NdCoGe (P4/nmm): calculated and measured properties

Volume. In the lab it is 19.38 Å³/atom (diffraction). Calculations give 19.82 Å³/atom with r²SCAN+rVV10 and 20.14 Å³/atom with DFT-r2SCAN.